DFT results

Compound  Space group  System  Functional  Remark  Result  lab value
ordered Ga0.25Al0.75As  P-43m, no. 215  -  HSE06+D3(BJ)  -  calculated smallest direct gap 2.099 eV  Ga0.25Al0.75As (alloy, F-43m): smallest direct gap 2.42 eV (300 K, Schottky barrier photoresponse)
B2AsBi  P-4m2  on the lattice of B2AsSb  HSE03  -  calculated smallest direct gap 1.134 eV  -
LiBSnO4  I-4  -  DFT (r2SCAN)  -  calculated smallest direct gap 3.686 eV  -
RuOsSi2  P4/mmm, no. 123  -  DFT (r2SCAN)  -  density of states within about 0.4 eV of the Fermi level 0.126 states/eV per atom  -
GeSi3  P3m1  +0.8% biaxial strain in the (0001) plane  DFT (r2SCAN)  -  calculated smallest direct gap 0.876 eV  -
In2GaN3  P-3m1, no. 164  +2% biaxial strain in the (0001) plane  DFT-PBEsol  without LO-TO splitting  top optical phonon 533 cm⁻¹  -
hcp scandium  -  at 1.5 GPa  DFT (r2SCAN)  -  volume 24.3 Å³ per atom  Sc (P63/mmc) at ambient pressure: volume 24.97 Å³/atom (diffraction)
beta-carborundum  -  +2% uniaxial strain along [110]  PBE+D3  doubtful  hole mass (harmonic mean over directions) 0.494 m_e; energy relative to the unstrained cell 5.614 meV/atom; uniaxial stress, positive in tension 8.579 GPa  unstrained SiC (3C, F-43m): hole mass 0.45 m_e